Computed values

Task: estimate the DFT (r2SCAN) result for Ga2Mg4SiB2 (P-6m2).
Answer: theoretical band gap 0.0 eV

Q: What does DFT (r2SCAN) give for LiAl2PS2 (Pnnm)?
A: The theoretical band gap is 3.0 eV.

Task: estimate the DD-r²SCANH with spin-orbit coupling result for W2Na2O7 (Cmce).
Answer: theoretical band gap 7.0 eV

Q: What does DFT (r2SCAN) give for InTi2B2 (P-6m2)?
A: The theoretical band gap is 0.0 eV.

Q: What does hybrid DFT (HSE06) give for ordered In1.5Al0.5O3 (R-3)?
A: The theoretical band gap is 3.3 eV.

Q: What does r²SCAN+rVV10 give for Li2BiSbSe4 (P2/m)?
A: The theoretical band gap is 1.0 eV.

Task: estimate the r²SCAN+rVV10 result for Cs2CdGeTe4 (Fddd).
Answer: theoretical band gap 1.1 eV

Task: estimate the DFT (PBEsol) result for Al6Zn2Sc3Ge (Pmmm).
Answer: theoretical band gap 0.0 eV

Task: estimate the r²SCAN0 result for Al2Y4O9 (P21/c).
Answer: theoretical band gap 7.2 eV

Task: estimate the DD-RSH-CAM with spin-orbit coupling result for RhAlO3 (P63/mmc).
Answer: theoretical band gap 4.8 eV

Q: What does hybrid DFT (HSE06) give for CsAsP2O7 (C2)?
A: The theoretical band gap is 6.3 eV.

Q: What does PBE0 give for AlYF6 (Fm-3m)?
A: The theoretical band gap is 10.3 eV.

Task: estimate the DFT (r2SCAN) result for PtLi2Ge3 (P63/mmc).
Answer: theoretical band gap 0.0 eV

Task: estimate the DFT (r2SCAN) result for Al2Be3Ni (P63/mmc).
Answer: theoretical band gap 0.0 eV

Task: estimate the hybrid DFT (HSE06) result for PbCdK2 (Cmcm).
Answer: theoretical band gap 0.2 eV

Q: What does TASK give for cubic RhLiO2?
A: The theoretical band gap is 2.0 eV.

As measured, Hf0.5Ti0.5O2 (orthorhombic, Pbcn) has an optical gap of 3.42 eV (film, annealed, indirect allowed transition, XPS Hf:Ti 0.38:0.62, optical absorption).
Q: What does hybrid DFT (HSE06) give for ordered Hf0.5Ti0.5O2 (Pca21)?
A: The theoretical band gap is 4.2 eV.

Task: estimate the r²SCANh result for ordered Hg0.4Zn0.6S (Imm2).
Answer: theoretical band gap 1.8 eV

Task: estimate the DFT (r2SCAN) result for InZn2Ti (P4/mmm).
Answer: theoretical band gap 0.0 eV

Task: estimate the GW (G₀W₀@r²SCAN) result for SnGaInCdP4 (I-4) (start: r²SCAN).
Answer: theoretical band gap 1.5 eV

Task: estimate the DFT (r2SCAN) result for NH4AlGeO4 (I-4).
Answer: theoretical band gap 4.8 eV

Experimentally, InAs (phase not stated) has a band gap of 0.36 eV (300 K, thermal band gap).
Task: estimate the G0W0 with spin-orbit coupling result for InAs (Pbam).
Answer: theoretical band gap 0.3 eV

Q: What does hybrid DFT (HSE06) give for CoBO3 (P-31c)?
A: The theoretical band gap is 3.4 eV.

Measurements on W0.5Mo0.5S2 (alloy, P63/mmc) find a band gap of 1.4 eV (photoluminescence at ambient conditions).
Task: estimate the DD-r²SCANH with spin-orbit coupling result for ordered W0.5Mo0.5S2 (P-6m2).
Answer: theoretical band gap 1.4 eV